First-principles data

| formula | symmetry | case | experiment | theory | volume [Å³/atom] |
|---|---|---|---|---|---|
| NaCl-type lanthanum monotelluride | - | - | volume = 33.32 Å³/atom (diffraction) | DFT-r2SCAN | 34.2 |
| AlBNP | P3m1 | - | - | PET-OMat-S (machine-learned potential) | 11.6 |
| tetragonal NiGa4 | I4/mmm, No. 139 | - | - | DFT-r2SCAN | 16.7 |
| InAlO3 | C2/m | at 6 GPa | - | SevenNet-l3i5+D3(BJ) (machine-learned potential) | 11.5 |